tetragonal LuTiAl6 (space group P4/mmm, No. 123) by PBEsol => near-Fermi-level density of states (DOS, window half-width ≈ 0.2 eV) 0.356 states/eV per atom, polycrystalline shear modulus in the Voigt-Reuss-Hill approximation 72.46 GPa, E_VRH 174.3 GPa, elastic stiffness c11 189.0 GPa, elastic stiffness c12 50.58 GPa, elastic stiffness c13 53.50 GPa
orthorhombic ZrV2GaN (space group Cmcm, No. 63) by PET-OMat-S (machine-learned potential) => polycrystalline shear modulus in the Voigt-Reuss-Hill approximation 77.91 GPa, E_VRH 199.6 GPa, Γ-point frequency of the computational cell's topmost phonon branch 578.3 1/cm, mixing energy relative to Zr3GaN and V3GaN in the Cmcm structure 70.09 meV/atom, Poisson's ratio from the Hill-averaged bulk and shear moduli 0.281, polycrystalline longitudinal sound velocity 6.175 km s⁻¹
tetragonal VMnGa (space group I4mm, No. 107) by HSE06 => near-Fermi-level density of states (DOS, window half-width ≈ 0.2 eV) 0.557 states/eV per atom, mean carrier speed at the Fermi energy 4.219 10⁵ m/s, polycrystalline shear modulus in the Voigt-Reuss-Hill approximation 115.2 GPa, E_VRH 290.1 GPa, elastic stiffness c11 353.9 GPa, elastic stiffness c12 144.1 GPa
RbKPdC2 (space group P3m1) by PBEsol => cell volume per atom 24.7 A^3/atom
MoO2 (space group R3m) by LDA => cell volume per atom 10.7 A^3/atom [lab value: MoO2 (P21/c): volume = 10.83 Å³/atom (diffraction)]
BaAgI5Br (space group P1) by PBEsol => bulk modulus K 9 GPa
Sc3GaAl3Ge2 (space group P-62m) by r2SCAN => computed band gap 0.00 eV
tetragonal RuAl2 (space group I4/mmm, No. 139) by r2SCAN => lattice parameter along the a axis 3.123 Å, c-axis length 8.441 Å, volumetric mass density 6.255 g/cc, mean NN distance 2.584 Å, shortest Ru–X distance (X in the first shell) 2.584 Å, longest Ru–neighbour distance in the first coordination sphere 3.123 Å [lab value: RuAl2 (Fddd): density = 6.206 g/cm³ (X-ray)]
Nb2InC (space group R-3m), on the lattice of Zr2InC by r²SCAN+rVV10 => near-Fermi-level density of states (DOS, window half-width ≈ 0.2 eV) 0.601 states/eV per atom, mean carrier speed at the Fermi energy 3.891 10⁵ m/s
monoclinic Sc2PSe (space group C2/m, No. 12) by PET-MAD-S 1.6 (machine-learned potential) => Γ-point frequency of the computational cell's topmost phonon branch 281.2 1/cm
orthorhombic PdSnIn2 (space group Cmmm, No. 65) by PBEsol => cell volume per atom 23.8 A^3/atom
tetragonal Ti3Ru2Zn (space group P4/mmm, No. 123) by r2SCAN => volumetric mass density 7.758 g/cc, mean NN distance 2.654 Å, lattice parameter along the a axis 3.087 Å, c-axis length 9.236 Å, average distance from the Zn site to its 8 nearest neighbors 2.704 Å
tetragonal Ca3AlO4F (space group I4/mcm, No. 140) by PBEsol => ΔEf -3.18 eV/atom
tetragonal In2BP3 (space group I-4m2, No. 119), +3% uniaxial strain along [001] by TPSS => elastic strain energy 6.146 meV/atom, tension-positive uniaxial stress 3.367 GPa
orthorhombic Cs4Mg2Cd2AsP3 (space group Fmm2, No. 42) by PBEsol (remark: doubtful) => orientationally averaged effective hole mass (harmonic average) 0.561 m0
Ge3STe5 (space group P3m1) by LDA => cell volume per atom 25.4 A^3/atom